Formula	Space group	Case	Theory	Theoretical band gap [eV]	experiment
(110) B2 LuAu surface	-	film thickness 20.0 Å	DFT-r2SCAN	0.00	bulk LuAu (CsCl type, Pm-3m): band gap = 0 eV (a metal, no gap)
HgZnTe2	P-4m2	-	DFT-r2SCAN	0.64	-
(10$\bar{1}$0) wurtzite indium nitride surface	-	film thickness 12.3 Å	DFT-PBE	0.26	bulk InN (P63mc): band gap = 0.7 eV (photoluminescence)
tetragonal ordered GaP$_{0.8}$Sb$_{0.2}$	I$\bar{4}$m2	-	DFT-PBEsol	0.68	-